Calculated properties

Cu3In (Fm-3m) by PBEsol+SOC → cell volume per atom 14 Å3/atom
CO2 (carbon dioxide) (Cmce, #64) by DFT (LDA) → bulk modulus B 16 GPa; vs measured: CO2 (Pa-3): bulk modulus 8 GPa (from measured speeds of sound)
In2B2PAs3 (Cm, #8) by DFT (r2SCAN) → shortest In–neighbor distance in the first coordination shell 2.507 Å, maximum distance from In to its first-shell neighbors 2.627 Å
Co2FeTi2 (Immm, #71), uniaxial strain ε = -2% along [001] by DFT-PBEsol → lattice parameter a 3.918 Å, lattice parameter b 4.687 Å, unit-cell parameter c 6.882 Å, crystallographic density Dx 7.080 g/cm^3, average distance from each atom to its closest neighbor 2.305 Å, shortest Fe–neighbor distance in the first coordination shell 2.316 Å
C40 tantalum digermanide by DFT-PBEsol → cell volume per atom 16 Å3/atom; vs measured: volume 15.79 Å³/atom (diffraction)
DyRbSe2 (R-3m) by DFT-PBEsol → ΔEf -1.7 eV atom⁻¹
Pd5Fe3 (P4/mmm, #123), -2.4% strain along the [100] axis, no transverse cell relaxation by DFT-PBEsol → magnetic moment per atom 1.3 Bohr magnetons per atom
Fe2Pd5 (C2/c), -1.6% uniaxial strain along [010] by DFT-PBEsol → cell volume per atom 14 Å3/atom